Compound & Symmetry & Case & Method & Remark & Result & measured \\
\hline
monoclinic MnAu$_2$F$_8$ & P2$_1$/c, #14 & - & HSE06 hybrid DFT & - & high-frequency relative permittivity 2.80; refr. index 1.67; n$_{max}$ − n$_{min}$ 0.279; reflectivity below the band gap 0.064; electronic polarisability 14.5 Å³ per formula unit & - \\
rock-salt TiN & Fm-3m & - & r2SCAN meta-GGA & - & average linear thermal expansion coefficient at 100 K 2.2 ppm/K; average linear thermal expansion coefficient at 200 K 5.3 ppm/K; average linear thermal expansion coefficient at 300 K 7.0 ppm/K; average linear thermal expansion coefficient at 400 K 7.9 ppm/K; average linear thermal expansion coefficient at 500 K 8.4 ppm/K; average linear thermal expansion coefficient at 700 K 8.9 ppm/K & linear thermal expansion coefficient 9.4 10⁻⁶/K (B1-NaCl) \\
monoclinic CaMg$_2$Ga$_2$N$_4$ & Cm, #8 & at 600 K & r2SCAN meta-GGA & - & median free path of the heat carriers 19 nm; median group velocity of heat-carrying phonons 3.7 km/s; median τ of heat-carrying phonons 4.5 ps & - \\
Ca2 Hf1 O6 Rh1 & No. 14 & - & r2SCAN meta-GGA & - & rms vibrational amplitude of calcium along a single axis at T = 298 K 0.083 Å; rms vibrational amplitude of rhodium along a single axis at T = 298 K 0.049 Å; rms vibrational amplitude of hafnium along a single axis at T = 298 K 0.056 Å; rms vibrational amplitude of oxygen along a single axis at T = 298 K 0.080 Å & - \\
rhombohedral Pd$_3$Te$_2$ & R32, #155 & - & PBEsol + spin-orbit coupling & - & ρ(300 K) 16 μΩ-cm & - \\
Cr1 O6 Te1 Yb1 & No. 163 & - & r2SCAN+U & - & theoretical lowest direct bandgap 0.36 eV; theoretical E$_g$ (with SOC) 0.38 eV & - \\
alpha-MgSO$_4$ & - & - & r2SCAN meta-GGA & - & pressure shift rate of the highest-frequency vibrational mode 4.9 cm-1/GPa; Grüneisen parameter of the highest-frequency mode 0.27; lowest mode Grüneisen parameter γ$_i$, excluding modes below 50 cm-1 0.14; bulk modulus 71 GPa & bulk modulus 64.11 GPa (neutron powder diffraction to 6.4 GPa at room temperature) \\
ZnGeAsP & Cc & holes & r2SCAN + spin-orbit coupling & - & Seebeck coefficient at 300 K and a carrier concentration of 1e+18 cm⁻³ 402 μV K⁻¹; Seebeck coefficient at 300 K and a carrier concentration of 1e+19 cm⁻³ 233 μV K⁻¹; Seebeck coefficient at 300 K and a carrier concentration of 1e+20 cm⁻³ 116 μV K⁻¹; Seebeck coefficient at 300 K and a carrier concentration of 1e+21 cm⁻³ 41 μV K⁻¹ & - \\
podlesnoite (BaCa$_2$(CO$_3$)$_2$F$_2$) & - & at 300 K & r2SCAN meta-GGA & - & median free path of the heat carriers 12 nm; median group velocity of heat-carrying phonons 2.7 km/s; median τ of heat-carrying phonons 4.5 ps & - \\
half-Heusler YNiSb & - & at 600 K & r2SCAN meta-GGA & - & cubic anharmonic force as a percentage of the harmonic force at classical thermal displacements 20; percentage contribution of four-phonon processes to the scattering of heat-carrying phonons 19; off-diagonal contribution to lattice thermal conductivity in percent 3 & - \\
monoclinic KHC$_3$O$_2$ & P2$_1$/c, #14 & - & r2SCAN meta-GGA & - & rms vibrational amplitude of potassium along a single axis at T = 0 K 0.064 Å; rms vibrational amplitude of hydrogen along a single axis at T = 0 K 0.137 Å; rms vibrational amplitude of carbon along a single axis at T = 0 K 0.064 Å; rms vibrational amplitude of oxygen along a single axis at T = 0 K 0.073 Å & - \\
hexagonal CaBi & P6$_3$/mmc, #194 & - & r2SCAN meta-GGA & - & ρ(300 K) 38 μΩ-cm & - \\
chalcopyrite ZnGeP2 & I-42d & - & r2SCAN meta-GGA & - & temperature coefficient of the band gap at 300 K -0.30 meV/K; zero-point renormalization of the band gap -61 meV; band gap renormalization at 300 K -119 meV; E$_g$(300 K) − E$_g$(0 K) -58 meV; orientationally averaged clamped-ion permittivity 10.60 & electronic permittivity 10.07 (chalcopyrite) \\
trigonal AgNiGaF$_6$ & P-31c, #163 & at 600 K & r2SCAN+U & - & 50% quantile of the κ$_L$-weighted phonon frequency distribution 53 1/cm; 90% quantile of the κ$_L$-weighted phonon frequency distribution 229 1/cm & - \\
beta-NaFeO2-type CdGeN$_2$ & - & valence-band holes & r2SCAN + spin-orbit coupling & - & Seebeck coefficient at 300 K and a carrier concentration of 1e+18 cm⁻³ 714 μV K⁻¹; Seebeck coefficient at 300 K and a carrier concentration of 1e+19 cm⁻³ 516 μV K⁻¹; Seebeck coefficient at 300 K and a carrier concentration of 1e+20 cm⁻³ 322 μV K⁻¹; Seebeck coefficient at 300 K and a carrier concentration of 1e+21 cm⁻³ 151 μV K⁻¹ & - \\
monoclinic PtCr$_2$O$_8$ & C2/m, #12 & - & r2SCAN+rVV10 and r2SCAN & - & mean polar LO phonon energy 99 meV & - \\
defect chalcopyrite CdGa$_2$Te$_4$ & - & - & r2SCAN + spin-orbit coupling & - & σ/τ (undoped, 900 K) 0.0015 ×10¹⁸ per Ω m s & - \\
tetragonal Ti$_5$S$_4$ & I4/m, #87 & - & r2SCAN meta-GGA & - & electron–phonon coupling constant λ 0.78; partial λ of the lowest three phonon branches relative to λ$_{tot}$ 20 %; critical temperature for superconductivity 9.2 K; superconducting critical temperature T$_c$ (anisotropic calculation) 10 K; McMillan T$_c$ 9.7 K; Tc (Allen-Dynes) 10 K & - \\
D023-ZrGa3 & I4/mmm & - & r2SCAN meta-GGA & - & percent change in lattice parameter a per 1% change in volume 0.32; % change in c per 1% change in cell volume 0.36 & - \\
ScNbCo2Bi2 & Pmn21 & electrons & r2SCAN + spin-orbit coupling & The undoped crystal's own electrons and holes change the coefficient by 10 μV/K or more up to 10¹⁸ per cm³ at 600 K and up to 10¹⁹ at 900 K, and the second set's often at heavier doping and lower temperature too. Those values hang on the gap, and on giving electrons and holes the same relaxation time. HSE06 gives these bands a gap of 1.01 eV & maximum PF/τ at 300 K 16 ×10¹⁰ W/(m K² s); maximum PF/τ at 600 K 37 ×10¹⁰ W/(m K² s); maximum PF/τ at 900 K 50 ×10¹⁰ W/(m K² s) & - \\
tetragonal Pt$_5$AgP & P4/mmm, #123 & - & r2SCAN meta-GGA & has imaginary modes & frequency of the most unstable phonon mode -18 1/cm; phonon cutoff frequency 325 1/cm & - \\
UBa$_2$Li$_2$S$_5$ & C2/m, No. 12 & for T = 300 K & r2SCAN meta-GGA & - & lattice heat conductivity 2.7 W m⁻¹ K⁻¹; isotopically pure κ$_{ph}$ 2.7 W m⁻¹ K⁻¹; lattice thermal conductivity including grain-boundary scattering (100 nm grains) 1.8 W m⁻¹ K⁻¹; lattice component of thermal diffusivity 1.7 mm²/s; isochoric heat capacity Cv 1.54 MJ/(m³ K); heat-capacity-weighted relative anharmonic linewidth (% of phonon frequency) 2.2 & - \\
hcp Al & P63/mmc & - & r2SCAN meta-GGA & without LO-TO splitting & ω$_{max}$(Γ) 337 1/cm & - \\
orthorhombic YAlS$_3$ & Pnma, #62 & mobile electrons & r2SCAN + spin-orbit coupling & - & maximum PF/τ at 300 K with a Seebeck coefficient of at least 100 μV/K in magnitude 19 ×10¹⁰ W/(m K² s) & - \\
orthorhombic CaTiN$_2$ & Pmmn, #59 & - & r2SCAN meta-GGA & - & centre of the most intense infrared absorption band 490 1/cm; IR intensity of the most intense mode 2367 km/mol; sum of IR intensities 7627 km/mol; maximum polar-mode LO frequency ω$_{LO}$ 875 1/cm & - \\
hexagonal AgCuGa$_2$O$_4$ & P-6m2, #187 & - & r2SCAN meta-GGA & signs depend on the cell's orientation & piezoelectric stress coefficient e$_{22}$ 0.01 C/m2 & - \\
tetragonal HoBi$_2$O$_4$Br & P4/mmm, #123 & - & r2SCAN meta-GGA & - & phonon cutoff frequency 587 1/cm; average phonon frequency ⟨ω⟩ 253 1/cm; Debye temperature from the mean phonon frequency 485 K; maximum phonon gap width Δω$_{max}$ 0 1/cm; energy of zero-point lattice vibrations 47.0 meV per atom; specific heat at constant volume at 298 K 0.235 J/g·K & - \\
monoclinic Mg$_2$TaN$_3$ & C2/c, #15 & valence-band holes & r2SCAN + spin-orbit coupling & - & Seebeck coefficient at 600 K and a carrier concentration of 1e+18 cm⁻³ 543 μV K⁻¹; Seebeck coefficient at 600 K and a carrier concentration of 1e+19 cm⁻³ 346 μV K⁻¹; Seebeck coefficient at 600 K and a carrier concentration of 1e+20 cm⁻³ 165 μV K⁻¹; Seebeck coefficient at 600 K and a carrier concentration of 1e+21 cm⁻³ 73 μV K⁻¹ & - \\
La2InGe2 & P4/mbm & - & r2SCAN meta-GGA & - & La-projected ⟨ω$_{ph}$⟩ 100 1/cm; In-projected ⟨ω$_{ph}$⟩ 77 1/cm; Ge-projected ⟨ω$_{ph}$⟩ 132 1/cm & - \\
monoclinic InBr$_3$ & C2/m, #12 & at 300 K & r2SCAN+rVV10 & - & κ$_{lat}$ (a axis) 2.0 W m⁻¹ K⁻¹; phonon thermal conductivity along b 1.9 W m⁻¹ K⁻¹; lattice thermal conductivity κ$_l$ in the c direction 0.77 W m⁻¹ K⁻¹ & - \\
Ba3ZnSb2O9 & P63/mmc & electrons & r2SCAN + spin-orbit coupling & - & Seebeck coefficient at 600 K and a carrier concentration of 1e+18 cm⁻³ -441 μV K⁻¹; Seebeck coefficient at 600 K and a carrier concentration of 1e+19 cm⁻³ -249 μV K⁻¹; Seebeck coefficient at 600 K and a carrier concentration of 1e+20 cm⁻³ -92 μV K⁻¹ & - \\
tetragonal ordered Rb$_{1.5}$K$_{0.5}$S & P-4m2, #115 & - & r2SCAN+rVV10 & - & rms vibrational amplitude of rubidium along a single axis at T = 0 K 0.055 Å; rms vibrational amplitude of potassium along a single axis at T = 0 K 0.068 Å; rms vibrational amplitude of sulfur along a single axis at T = 0 K 0.064 Å & - \\